Simulation summary

Calculations on MoTiN (space group P3m1, no. 156) with DFT-r2SCAN (remark: without LO-TO splitting) yield a maximum zone-center phonon frequency (no LO-TO splitting) of 584 cm⁻¹.
With DFT-PBEsol, we obtain for BAlSb₂ (space group P4̄m2, no. 115) (remark: without LO-TO splitting) a maximum zone-center phonon frequency (no LO-TO splitting) of 518 cm⁻¹.
With PET-OMAD-S (machine-learned potential), we obtain for GaSrSiH (space group P3m1, no. 156) (remark: without LO-TO splitting) a maximum zone-center phonon frequency (no LO-TO splitting) of 1081 cm⁻¹.
With DFT-PBEsol, we obtain for BaTe₃ (space group P4̄2₁m, no. 113) (remark: without LO-TO splitting) a maximum zone-center phonon frequency (no LO-TO splitting) of 145 cm⁻¹.
Calculations on VTi₃CN₃ (space group P4mm, no. 99) with SevenNet-l3i5 (machine-learned potential) (remark: without LO-TO splitting) yield a maximum zone-center phonon frequency (no LO-TO splitting) of 671 cm⁻¹.
Calculations on Ga2AlAs3 (space group I-4m2) (+1.5% uniaxial strain along [100]) with DFT-PBEsol (remark: without LO-TO splitting) yield a maximum zone-center phonon frequency (no LO-TO splitting) of 367 cm⁻¹.
With PET-OMAD-S (machine-learned potential), we obtain for NaInO2 (space group R-3m) (remark: without LO-TO splitting) a maximum zone-center phonon frequency (no LO-TO splitting) of 465 cm⁻¹.
Calculations on ZnSr₂N₂ (space group I4/mmm, no. 139) ((001) plane strained biaxially by +2.25%) with DFT-PBEsol (remark: without LO-TO splitting) yield a maximum zone-center phonon frequency (no LO-TO splitting) of 671 cm⁻¹.
Calculations on antifluorite Li₂S (space group Fm3̄m, no. 225) (pressurized to 6 GPa) with DFT-PBEsol (remark: without LO-TO splitting) yield a maximum zone-center phonon frequency (no LO-TO splitting) of 443 cm⁻¹. Experiment gives Li2S (Fm-3m) at ambient pressure a highest zone-centre phonon of 373 cm⁻¹ (powder, Raman spectroscopy).
With DFT-PBEsol, we obtain for Zn2SSe (space group P3m1) (+1.6% biaxial strain in the (0001) plane) (remark: without LO-TO splitting) a maximum zone-center phonon frequency (no LO-TO splitting) of 299 cm⁻¹.
Calculations on Ge₂Si (space group I4₁/amd, no. 141) with DFT-PBEsol (remark: without LO-TO splitting) yield a maximum zone-center phonon frequency (no LO-TO splitting) of 398 cm⁻¹.
Calculations on NaSrP (space group P-62m) with DFT-PBEsol (remark: without LO-TO splitting) yield a maximum zone-center phonon frequency (no LO-TO splitting) of 248 cm⁻¹.